First-principles data

At the DFT (PBEsol) level, a two-dimensional (2D) nanosheet of NbZrS2Te2 (+2.4% equibiaxial in-plane strain) shows a theoretical bandgap energy of 0.0 eV.
At the GW (G0W0 from PBE) level, rhombohedral ordered Ge0.25Si0.75 (space group R3m, rhombohedral) (biaxially strained by +2.4% in the (0001) plane) shows a theoretical bandgap energy of 0.9 eV.
At the DFT (PBEsol) level, Mg5SeTe4 (space group I-4) shows a hole conductivity effective mass (directional harmonic mean) of 0.439 mₑ.
At the HSE06 hybrid DFT level, monoclinic YAl5N6 (space group P2/m, monoclinic) shows a theoretical Eg^dir of 3.137 eV.
At the rev-vdW-DF2 level, Ge3Si (space group R-3m) (+3% biaxial strain in the (0001) plane) shows a mean atomic volume of 24 A^3/atom.
According to r2SCAN meta-GGA, A15 V3Si ((001) in-plane biaxial strain of +2%, no out-of-plane cell relaxation) has a theoretical bandgap energy of 0.0 eV. Experiment gives unstrained V3Si (Pm-3n) a band gap of 0 eV (a metal, no gap).
According to MACE-MPA-0 (machine-learned potential), cubic KCaHfNbO6 (space group F-43m, cubic) has a ΔEf of -3.0 eV/atom.
According to DFT (PBEsol), cubic Mo6CoAg (space group Pm-3, cubic) (biaxially strained by +1.6% in the (001) plane) has a net magnetic moment μ of 0.2 μB/atom.
According to r2SCAN meta-GGA, TaHfN (space group P31m) has a mean atomic volume of 14 A^3/atom.
At the r2SCAN meta-GGA level, AuAg2Sb (space group P-6m2) shows a mean atomic volume of 20 A^3/atom.
At the optB88-vdW level, cubic Mg2OsH6 (space group Fm-3m, cubic) shows a mean atomic volume of 8 A^3/atom.
At the PET-OMat-S (machine-learned potential) level, orthorhombic PtNiSi2 (space group Pmn2_1, orthorhombic) ((001) in-plane biaxial strain of -2.4%, no out-of-plane cell relaxation) shows a total energy per atom referenced to zero strain of 20.91 meV atom⁻¹ and a mean in-plane stress σ∥ (positive = tensile) of -10.74 GPa.
At the r2SCAN meta-GGA level, rhombohedral ordered Sc0.5In0.5N (space group R-3m, rhombohedral) (uniaxially strained by -1.5% along [0001]) shows a theoretical bandgap energy of 2.4 eV.
According to HSE06@PBE, WMoS4 (space group P-3m1) (+1% biaxial strain in the (0001) plane, other dimensions held) has a theoretical bandgap energy of 1.3 eV. As measured, unstrained WMoS4 (alloy, P63/mmc) has a band gap of 1.4 eV (photoluminescence at ambient conditions).
According to Stillinger-Weber (force field), wurtzite CdSe (uniaxially strained by +3% along [0001]) has a total energy per atom referenced to zero strain of 6.712 meV atom⁻¹ and a uniaxial stress (+ tensile, − compressive) of 2.595 GPa.
According to DFT (PBE), tetragonal SrPd2As2 (space group I4/mmm, tetragonal) has a mean atomic volume of 20 A^3/atom.
According to DFT (PBEsol), a sheet of SrZrTe6 (+2.4% biaxial strain in its plane) (remark: doubtful) has a total energy per atom referenced to zero strain of 14.63 meV atom⁻¹.
At the DFT (PBE) level, hexagonal CsLiSO4 (space group P6_3, hexagonal) shows a crystallographic density Dx of 3.297 g/cm3, a mean nearest-neighbor separation of 1.802 Å, a cell length a of 5.508 Å, a c-axis lattice parameter of 9.045 Å and an avg. NN distance at the Cs site (9 neighbors) of 3.241 Å.
At the GW (G0W0 from PBE) level, K2SiF6 (space group Fm-3m) (+1% biaxial strain in the (111) plane) shows a theoretical Eg^dir of 12.35 eV. When unstrained K2SiF6 (Fm-3m) is measured, the optical gap is 9.6 eV (powder, 7.3 K, exciton peak in synchrotron VUV luminescence excitation spectrum).
According to MACE-MPA-0 (machine-learned potential), trigonal Co5Ag6Cu (space group P3m1, trigonal) ((10-10) in-plane biaxial strain of -3.6%, no out-of-plane cell relaxation) has a total energy per atom referenced to zero strain of 35.10 meV atom⁻¹ and a mean in-plane stress σ∥ (positive = tensile) of -11.77 GPa.
According to GW (G0W0 from PBE), monoclinic TiCl4 (space group P2/c, monoclinic) (with the lattice vectors of HfCl4) has a theoretical bandgap energy of 4.8 eV.
At the SevenNet-l3i5 (machine-learned potential) level, cubic Fe5Co3 (space group Im-3m, cubic) (biaxially strained by +1.6% in the (001) plane) shows a mean atomic volume of 11 A^3/atom.
According to DFT (PBE), a sheet of W2MoS3Se3 (remark: doubtful) has an electron affinity (EA) of 3.7 eV.
At the PBE+rVV10L level, a two-dimensional (2D) nanosheet of NbWTe4 shows an E_vac − EF of 5.0 eV.